Simulation summary

| formula | symmetry | method | bulk modulus [GPa] | expt. |
|---|---|---|---|---|
| Zr$_8$AsP$_3$ | #107 | MACE-MPA-0 (machine-learned potential) | 167 | - |
| B1 caesium fluoride | - | DFT-PBEsol | 26 | bulk modulus 25 GPa (295 K, average of room-temperature measurements in Landolt-Börnstein) |
| NaCl-type strontium monoxide | - | DFT-PBEsol | 94 | bulk modulus 88 GPa (rocksalt, adiabatic) |
| Cd$_6$Te$_5$Se | #157 | PET-MAD-S 1.6 (machine-learned potential) | 39 | - |
| BaMg2Zn | R3m | MACE-MPA-0 (machine-learned potential) | 24 | - |
| Ta$_3$In | #123 | DFT-PBEsol | 169 | - |
| Cd$_2$HgZnTe$_4$ | #156 | Stillinger-Weber (force field) | 46 | - |
| Zn5CdS2Se4 | P1 | DFT-PBEsol | 66 | - |
| MoIr2Zn | P4/mmm | hybrid DFT (HSE06) | 267 | - |
| InGaNAs | #6 | SevenNet-l3i5 (machine-learned potential) | 70 | - |
| SrCuAsF | #129 | SevenNet-0 (machine-learned potential) | 56 | - |
| GeScSbSe | #156 | rVV10 | 27 | - |